crystal & space group & case & functional & remark & result & experimental value \\
\hline
Li4Mg3Bi & Im-3m & - & PBEsol & - & density of electronic states g(E) within roughly 0.4 eV on either side of the Fermi level 0.314 states/eV per atom; Voigt–Reuss–Hill shear modulus 21.75 GPa; VRH-averaged elastic modulus E 52.34 GPa; frequency of the highest optical mode at Γ in the computed cell 352.4 1/cm; Poisson's ratio (Hill) 0.203; longitudinal sound speed in the polycrystalline material 4.275 km/s & - \\
L12 Ag3In & - & H_i^{×}, 32 atoms per supercell & LDA & - & largest displacement of a host atom 0.040 Å & - \\
(100)-oriented t-HfO2 surface & - & film thickness 3.6 Å & PBE & - & surface energy 0.8 J m⁻² & - \\
beta-Si3N4 & - & - & r²SCAN & doubtful: it includes the strain energy of another functional's geometry & enthalpy of formation -1.3 eV atom⁻¹ & formation enthalpy -828 kJ/mol (powder, 298.15 K, fluorine combustion calorimetry) \\
(111)-oriented Cu3Au-type TiZn3 surface & - & film thickness 17.8 Å & optB86b-vdW & - & density of electronic states g(E) within roughly 0.2 eV on either side of the Fermi level 0.778 states/eV per atom & - \\
SnSTe & P3m1 & 2D form, 5 monolayers & LDA & - & density of electronic states g(E) within roughly 0.2 eV on either side of the Fermi level 0.328 states/eV per atom & - \\
BAs & P-6m2 & sheet, 1 layer & LDA & - & E_vac − E_VBM 5.0 eV & - \\
NbMoN2 & P-6m2 & Sn_Mo, 1-in-9 replacement & PBEsol & - & density of electronic states g(E) within roughly 0.4 eV on either side of the Fermi level 0.392 states/eV per atom & - \\
(001)-oriented rocksalt ScN surface & - & film thickness 13.5 Å & PBE & - & E_vac − E_VBM 3.6 eV & - \\
MoVS4 & Pmmn & - & LDA & - & calculated energy gap 0.0 eV & - \\
ordered GaTe0.5Se0.5 & R3m & 2D form, 1-layer slab & PBE+D3(BJ) & - & mh* (harmonic average over directions) 0.191 mₑ & - \\
(11-20)-oriented PdCoO2 delafossite surface & - & film thickness 7.2 Å & MACE-MPA-0 (machine-learned potential) & - & surface energy 0.9 J m⁻² & - \\